DFT results

Sr2MgH6 (P-3m1), -1% uniaxial strain along [11-20] | HSE06 | volume 12.0 Å³ per atom
PdPt$_{2}$Fe$_{3}$Mn$_{2}$ (#25) | PBEsol (remark: not the ground state) | volume 13.4 Å³ per atom
GeSiC3 (Imm2), at 2.5 GPa | PET-OMat-S (machine-learned potential) | volume 10.0 Å³ per atom
tungsten sulfoselenide (#12), C2/m order with 55% unlike pairs | HSE06+D3 | volume 19.1 Å³ per atom
Pb$_{4}$H$_{6}$Cl$_{10}$Si$_{4}$ (#2), at 3 GPa | r²SCAN+D3(BJ) | volume 20.6 Å³ per atom
AgAuS2 (C2/m) | rev-vdW-DF2 | volume 20.3 Å³ per atom
perovskite magnesium metagermanate | r²SCAN | volume 9.2 Å³ per atom; vs measured: MgGeO3 (C2/c): volume = 10.88 Å³/atom (293 K, diffraction)
Hg$_{7}$S$_{2}$Te$_{5}$ (#160), at 1 GPa | PBEsol | volume 31.2 Å³ per atom
Pt3S4 (C2/m) | rev-vdW-DF2 | volume 17.2 Å³ per atom
InZn$_{2}$LaMg (#22), I-4m2 order | MACE-MPA-0 (machine-learned potential) | volume 22.9 Å³ per atom
Li$_{2}$CsBr$_{3}$ (#115) | r²SCAN-L | volume 29.3 Å³ per atom
Ga$_{2}$NbHf$_{2}$ (#127) | r²SCAN | volume 18.3 Å³ per atom
NiCo$_{3}$ (#166) | MEAM (force field) | volume 11.0 Å³ per atom
Ru$_{7}$Zr (#225) | PBEsol | volume 14.1 Å³ per atom
SnCaS$_{3}$ (#63) | HSE12+SOC | volume 21.5 Å³ per atom
SnAuAgO$_{2}$ (#15) | r²SCAN | volume 16.9 Å³ per atom